When the junction between AlGaN (18.75% Al) and InAlN (6.25% In), (101̄0) orientation, at the in-plane lattice constant of In₀.₁₂₅Al₀.₈₇₅N is calculated with HSE06 with spin–orbit coupling (remark: this method failed a lab check: barrier for holes), the VBM of the first layer relative to the second layer is 0.466 eV.
When CdBaO₂ (P3₁21) is calculated with r2SCAN meta-GGA, the average volume per atom is 19.6 Å^3/atom. Measurements on CdBaO2 (Pnma) find a volume of 16.86 Å³/atom (diffraction).
When a Fm3̄m BaO(100)/P4/nmm BaZrN₂(001) junction is calculated with r2SCAN+rVV10, the work of separation is 0.501 J/m², the shortest film–substrate distance is 2.83 Å and the interface dipole potential step ΔV is -0.130 eV.
When a F4̄3m InP(100)/Pnma CuSbS₂(001) junction is calculated with r2SCAN+rVV10 with HSE06 band edges, the VBM of the film relative to the substrate is 0.226 eV and the CBM of the film relative to the substrate is -0.0317 eV.